Calculated properties

Compound  Symmetry  System  Theory  Result  experimental value
Ba2GaSn6  Fm-3m  Si substituting for Ga, 1 in 4  vdW-DF-cx  near-Fermi-level density of states (DOS, window half-width ≈ 0.4 eV) 0.528 states/eV per atom  -
orthorhombic Cs3AuGe4  No. 59  -  r2SCAN  mean atomic volume 36.8 Å3/atom  volume 35.69 Å³/atom (diffraction)